At the r²SCAN level, Ca6BiAsN2 (Fm-3m, No. 225) shows a volume of 22.3 Å³ per atom.
At the r²SCAN level, NaPtB (Pbam, No. 55) shows a volume of 15.2 Å³ per atom.
At the r²SCAN level, ZnGa2GeN4 (I-42m, No. 121) shows a volume of 11.3 Å³ per atom.
According to HSE06, β-strontium cyanamide has a volume of 17.2 Å³ per atom. As measured, SrCN2 (R-3m) has a volume of 17.12 Å³/atom (293 K, diffraction).
According to r²SCAN+D4, SiHBr (P21/m, No. 11) has a volume of 24.4 Å³ per atom.
According to r²SCAN, Ge(SeO3)2 (P21/c, No. 14) has a volume of 14.2 Å³ per atom.
According to r²SCAN, NiSiSe (Pca21) has a volume of 15.4 Å³ per atom.
At the r²SCAN level, Li3BeAsS (P4/nmm, No. 129) shows a volume of 14.5 Å³ per atom.
According to r²SCAN, VMnCo2 (Fm-3m, No. 225) has a volume of 11.9 Å³ per atom.
At the r²SCAN level, BiTaO4 (bismuth tantalate) (I41/a, No. 88) shows a volume of 13.4 Å³ per atom. In the lab, BiTaO4 (Pnna) shows a volume of 13.72 Å³/atom (diffraction).
According to r²SCAN, BaB2Se4 (I422, No. 97) has a volume of 24.9 Å³ per atom.
At the r²SCAN level, Ho2O2Te (I4/mmm) shows a volume of 18.7 Å³ per atom.
According to r²SCAN, YScGeH (I4/mmm, No. 139) has a volume of 17.5 Å³ per atom.
At the r²SCAN level, ZnNi(CN)4 (zinc tetracyanonickelate) (Cccm, No. 66) (spin polarisation off) shows a volume of 17.4 Å³ per atom.
According to r²SCAN+rVV10, TaO2I (Cmcm, No. 63) (spin polarisation off) has a volume of 20.8 Å³ per atom.
According to r²SCAN, NiAs-type RhBi has a volume of 21.0 Å³ per atom. In the lab, RhBi (P63/mmc) shows a volume of 20.55 Å³/atom (diffraction).
According to HSE06, CsLu(CO3)2 (I-4m2, No. 119) has a volume of 17.1 Å³ per atom.
According to r²SCAN, CsHgTaTe4 (I-4, No. 82) has a volume of 40.2 Å³ per atom.
According to r²SCAN+rVV10, Nd4CN3 (Pm-3m, No. 221) has a volume of 17.4 Å³ per atom.
According to r²SCAN+D4, Hg2SCN (C2/m, No. 12) has a volume of 21.7 Å³ per atom.
According to r²SCAN+D4, HgF2 (mercuric fluoride) (Fm-3m, No. 225) has a volume of 14.1 Å³ per atom. As measured, HgF2 (Fm-3m) has a volume of 14.17 Å³/atom (diffraction).
According to r²SCAN, Na18PdO8 (P-31m, No. 162) has a volume of 15.0 Å³ per atom.
According to GGA-PBEsol, Sb5Te4 (C2/m, No. 12) has a volume of 30.8 Å³ per atom.
At the r²SCAN level, CsLiBr2 (I-42d) shows a volume of 34.4 Å³ per atom.
At the r²SCAN level, MgSnSb2 (P-4m2, No. 115) shows a volume of 34.7 Å³ per atom.
According to HSE06, rhombohedral Ba2BiTaO6 has a volume of 15.7 Å³ per atom.
According to r²SCAN, Sr(OH)Cl (strontium hydroxychloride) (P63mc, No. 186) has a volume of 18.6 Å³ per atom.
At the r²SCAN level, K2NbO3(OH) (Fdd2, No. 43) shows a volume of 13.2 Å³ per atom.
At the r²SCAN+rVV10 level, HfReSi (P-62m, No. 189) shows a volume of 15.5 Å³ per atom.
At the r²SCAN level, USc2C3 (Immm, No. 71) shows a volume of 13.8 Å³ per atom.
According to r²SCAN+rVV10, NaTlCl3 (R3, No. 146) has a volume of 26.9 Å³ per atom.
According to r²SCAN, KPtPb2Bi (Cmcm, No. 63) (spin polarisation off) has a volume of 31.2 Å³ per atom.